Calculated properties

compound & space group & system & experiment & functional & remark & result \\
\hline
CaMgHf2P4 & P4/mmm & - & - & DFT-PBEsol & doubtful: it includes the strain energy of another functional's geometry & formation energy per atom -1.01 eV atom⁻¹ \\
wurtzite AlP & P63mc & +1% biaxial strain in the (0001) plane & - & DFT-r2SCAN & without LO-TO splitting & ω_max(Γ) 430 cm^-1 \\
CsCl-type MgSc & - & - & - & WC & - & D(E) averaged from about 0.2 eV below to about 0.2 eV above EF 1.226 states/eV per atom; average electron speed at the Fermi level 3.047 10⁵ m/s \\
LaFe2Ge2 & I4/mmm & - & - & LAK & - & D(E) averaged from about 0.2 eV below to about 0.2 eV above EF 0.649 states/eV per atom \\
Cr2OSe & P-4m2 & spins alternating (100) planes & - & DFT-PBE & doubtful: it includes the strain energy of another functional's geometry & energy relative to the FM-initialized state -69.80 meV per Cr atom \\
PtCoNiSi6 & I4mm & - & - & DFT (LDA) & - & computed band gap 0.00 eV \\
GdLaPd4 & F-43m & +2% biaxial strain in the (001) plane & - & DFT (LDA) & doubtful & D(E) averaged from about 0.2 eV below to about 0.2 eV above EF 0.553 states/eV per atom; spin polarisation near the Fermi level -42.99 % \\
Na3SI & Pm-3m & - & - & DFT-PBE & - & hole effective mass mh* harmonically averaged over directions 0.984 mₑ; G_VRH 11.49 GPa; E_VRH 28.72 GPa; ν_VRH 0.249; aggregate compressional wave velocity VP 3.705 km/s \\
LiLaHfTiO6 & F-43m & - & - & DFT-r2SCAN & doubtful & CBM effective mass 0.67 mₑ \\
ScIn2GaN4 & Cm & - & - & GLLB-SC & doubtful & hole effective mass mh* harmonically averaged over directions 1.391 mₑ \\
MgCoO2 & R-3m & - & - & PET-OMat-S (machine-learned potential) & - & G_VRH 102.4 GPa; E_VRH 248.6 GPa; elastic stiffness coefficient c11 289.8 GPa; elastic stiffness coefficient c12 78.22 GPa; elastic stiffness coefficient c13 66.62 GPa; elastic stiffness coefficient c33 301.1 GPa \\
CdHg2Se3 & Imm2 & - & - & MACE-MPA-0 (machine-learned potential) & without LO-TO splitting & ω_max(Γ) 159 cm^-1 \\
HfTaSi2O8 & C2/m & -0.75% biaxial strain in the (100) plane & - & r2SCAN+D3(BJ) & - & maximum first-shell Ta–neighbour separation r_max 2.050 Å; out-of-plane strain normal to (100) 0.837 % \\
cubic perovskite PbSnO3 & Pm-3m & on the lattice of CaSnO3 & - & RPBE & doubtful & hole effective mass mh* harmonically averaged over directions 1.562 mₑ \\
BiIn3O6 & R3 & +3% uniaxial strain along [11-20] & - & PET-OMAD-S (machine-learned potential) & - & cell volume per atom 13.7 Å3/atom \\
Ti3Mo3C4Si2 & P3m1 & -0.8% biaxial strain in the (0001) plane & - & DFT-PBEsol & - & cell volume per atom 11.6 Å3/atom \\
TaS2 & - & sheet & - & DFT-PBE & - & lowest zone-centre optic mode frequency (negative when imaginary) 207.5 cm^-1 \\
ordered Mg0.5Cd0.5S0.5Te0.5 & P3m1 & +2% biaxial strain in the (0001) plane & - & PW91 & without LO-TO splitting & ω_max(Γ) 329 cm^-1 \\
Sr3Ir2O7 & I4/mmm & - & a = 3.897, c = 20.892 Å (tetragonal Ruddlesden-Popper n=2, single crystal, 300 K, single-crystal x-ray diffraction) & DFT-PBEsol & - & crystal density 8.006 g/cm3; mean nearest-neighbour distance 2.118 Å; length of lattice vector a 3.922 Å; length of lattice vector c 20.48 Å; ⟨d⟩ from the Ir site to its 6 NNs 1.984 Å \\
MgSn2O5 & Cmcm & - & - & PBE0@PBE & - & computed band gap 3.99 eV \\
Pt10In2CS & Pmmm & at 1.5 GPa & - & DFT-PBE & - & length of lattice vector a 4.126 Å; b-axis lattice constant 7.039 Å; length of lattice vector c 7.542 Å; crystal density 16.86 g/cm3; mean nearest-neighbour distance 2.491 Å; distance from indium to the closest atom in its first coordination shell 2.777 Å \\
ordered Sr0.5Ca0.5SnO3 & Fm-3m & - & - & HSE06@PBE & - & computed lowest direct band-gap energy E_dir 3.331 eV \\
CSi3O8 & P3m1 & - & - & MACE-MPA-0+D3(BJ) (machine-learned potential) & without LO-TO splitting & ω_max(Γ) 1343 cm^-1 \\
ordered Na0.5Li0.5Se & P-6m2 & - & - & DFT-r2SCAN & - & hole effective mass mh* harmonically averaged over directions 1.341 mₑ; configurational energy (P63/mmc ordering taken as zero) -10.37 meV atom⁻¹ \\
ordered In0.5Ga0.5Sb & P3m1 & on the lattice of InAlSb2 & - & PET-OMat-S (machine-learned potential) & - & elastic stiffness coefficient c44 17.96 GPa; ν_VRH 0.274; aggregate compressional wave velocity VP 3.559 km/s; polycrystalline transverse sound velocity 1.985 km/s; ΘD (elastic) 204.5 K \\
alpha-PbO2-type TiO2 & - & +0.75% biaxial strain in the (100) plane & - & MACE-MPA-0 (machine-learned potential) & - & strain energy Es 1.028 meV atom⁻¹; average of the two in-plane principal stresses (tension taken as positive) 2.064 GPa \\
27R-SiC & R3m & +2% uniaxial strain along [1-100] & unstrained SiC (phase not stated): electron mass = 0.6 m_e & DFT (LDA) & - & CBM effective mass 0.38 mₑ \\
LaYO3 & P3m1 & - & - & MACE-MPA-0+D3(BJ) (machine-learned potential) & - & cell volume per atom 14.9 Å3/atom \\
Na3Cl2I & P-3m1 & +0.8% biaxial strain in the (0001) plane & - & DFT-PBE & - & lowest zone-centre optic mode frequency (negative when imaginary) 57.67 cm^-1; mean electronic dielectric constant ε∞ 2.824 \\
MgZnNF & P-6m2 & - & - & PET-MAD-S 1.6+D3(BJ) (machine-learned potential) & without LO-TO splitting & ω_max(Γ) 460 cm^-1 \\
RhCo & P3m1 & +1.2% biaxial strain in the (0001) plane & - & DFT-PBEsol & - & cell volume per atom 12.3 Å3/atom \\
dhcp Al & - & +2% biaxial strain in the (0001) plane & unstrained Al (fcc, Fm-3m): density = 2.7 g/cm³ & DFT-PBEsol & - & length of lattice vector a 2.893 Å; length of lattice vector c 9.188 Å; crystal density 2.690 g/cm3; mean nearest-neighbour distance 2.840 Å; distance from aluminum to the closest atom in its first coordination shell 2.840 Å; maximum first-shell Al–neighbour separation r_max 2.893 Å \\